Simulation summary

Crystal, Symmetry, System, Method, Remark, Result, measured
MgRhIn2(311), Fm-3m, a different cut, DFT-r2SCAN, perhaps lowered by a distortion, surface energy γ 0.56 J m-2, -
Zr2Ni2InBi, I-42d, "temperature: 900, bands: hse06", "Boltzmann transport at a constant relaxation time (r2SCAN's bands fitted to HSE06's, with spin-orbit coupling)", -, "Seebeck coefficient α (no doping, 900 K) -147 μV/K", -
Nb2Be3Si, R-3m, -, DFT-r2SCAN, -, magnetic moment per atom 0.00 Bohr magnetons per atom, -
BiPtSe, P2_13, -, r2SCAN+rVV10, -, formation energy -0.39 eV per atom, -
Se8S, P2/c, -, r2SCAN+rVV10, -, compression modulus 17 GPa, -
CuCl2, Pnnm, -, HSE06+D3, -, HSE06 frequency of the strongest IR mode 295 1/cm; integrated molar absorption coefficient of the strongest IR line at the HSE06 level 189 km/mol per formula unit; volume-normalized sum of all IR mode intensities calculated with HSE06 5.01 km/mol per Å³; fraction of the total IR intensity in the strongest line (HSE06) 59 %; ω_max(Γ) in HSE06 without LO-TO splitting 329 1/cm, -
Ca2Al3C4, R-3m, "gap: HSE06, wavelength: 207, period: 100, width: 30, height: 150", "Meep, on r2SCAN with the gap of HSE06", -, wire-grid PER at 207 nm 39.6 dB; wire-grid transmission for the passed polarisation at 207 nm 28 %, -
RbY4BiTe4, R3m, -, r2SCAN+rVV10, -, formation energy -1.51 eV per atom, -
Cd2GeSiP4, I-4, carriers: holes, "PBEsol, with HSE06's band energies", -, "acoustic-phonon contribution to the hole resistivity, to the nearest 5% 10 %; density of states effective mass m*_d of holes from HSE06 bands 0.44 m0", -
SnTaS3, Pnma, -, DFT-r2SCAN, -, average volume per atom 22.5 Å^3/atom, -
HoOsB2, Pnma, -, isotropic Eliashberg theory in r2SCAN, -, r2SCAN-based critical temperature within the isotropic Migdal–Eliashberg formalism 3.8 K, -
Li3Ti4Ni4In3Sn, R3m, -, r2SCAN+rVV10, -, magnetic moment per atom 0.00 Bohr magnetons per atom, -
Cu2SiTe3, Cmc2_1, temperature: 300, DFT-r2SCAN, -, r2SCAN BTE lattice thermal conductivity along c at 300 K 6.99 W/m-K, -
ordered Sn0.75Ge0.25, P-4m2, -, r2SCAN+rVV10, -, luminous transmittance in daylight (10 nm film) 29 %; localised surface plasmon Q factor (−ε_1/ε_2) for 1064 nm light 0.00; reflectance R at λ = 1064 nm 48 %; reflectance difference between polarizations at 1064 nm 1 points, -
ceria (CeO2), -, -, DFT-HSE06, -, calculated energy gap 3.52 eV, "band gap = 3.25 eV (fluorite, powder, diffuse reflectance)"
Mn2AlHfSiN5, P2_1, -, DFT-HSE06, -, calculated direct gap E_g^dir 3.51 eV; calculated band gap with SOC 3.12 eV, -
TlBiS4, P4/nbm, -, DFT-HSE06, -, calculated energy gap 0.79 eV, -
NaSc2ZrO2N2, R-3m, "wavelength: 633, thickness: 10", DFT-PBEsol, -, a* -3; b* 23; C* 24; solar absorptance α_s (flat surface) 58 %; luminous transmittance in daylight (10 nm film) 60 %; hyperbolic bandwidth 1.20 eV, -
Be3In2Te4, I-4m2, -, DFT-r2SCAN, -, average volume per atom 25.8 Å^3/atom, -
ordered Mg0.5Zn0.5Te(112), P-4m2, -, r2SCAN+rVV10, -, valence band maximum below the vacuum level 5.75 eV, -
CeHf3O8(11-2), P-1, -, DFT-r2SCAN, -, valence band maximum below the vacuum level 6.89 eV, -
1T'''-MoS2, P31m, -, r2SCAN+rVV10, -, magnetic moment per atom 0.00 Bohr magnetons per atom, -
MgAlVO4, Imma, -, r2SCAN+U, -, calculated direct gap E_g^dir 1.36 eV, -
GeSiB5, C2, (021) surface, r2SCAN+rVV10, may be polar, surface energy γ 2.30 J m-2, -
ScRuNOF6, Imm2, -, optB86b-vdW, -, calculated energy gap 1.84 eV, -
K3AgAl4O8, P2_1/c, -, r2SCAN+rVV10, -, crystallographic density D_x 3.52 g/cc; energy above the convex hull of competing phases 29 meV per atom; E_coh per atom 5.40 eV per atom, -
K4Sr28Sn11Bi28, P-4, -, r2SCAN+rVV10, -, formation energy -0.78 eV per atom, -
LiInSeS, R3m, -, r2SCAN+rVV10, -, compression modulus 52 GPa, -
AlBO3, C2/m, -, DFT-r2SCAN, -, rigidity modulus 188 GPa; E-modulus 453 GPa, -
Zr3Os4Al(11-23), R-3m, -, DFT-r2SCAN, -, surface energy γ 2.78 J m-2, -
Mg7Sn2Sb2, R-3m, "temperature: 300, bands: hse06, carriers: electrons, doping: 19", phonons at Γ and the response to a field (r2SCAN+rVV10), -, total (electronic + ionic) dielectric constant passed to AMSET 25.8; effective polar-optical-phonon (POP) energy 23 meV, -
Ta2Fe3Co, P63/mmc, -, DFT-r2SCAN, -, average interband ε_2 from 800 to 2500 nm 48.4; spectrally averaged (700–1350 nm) volume-normalised absorption of a small nanosphere in water 4.0 μm² per μm³; spectrally averaged (400–700 nm) volume-normalised absorption of a small nanosphere in water 11.2 μm² per μm³, -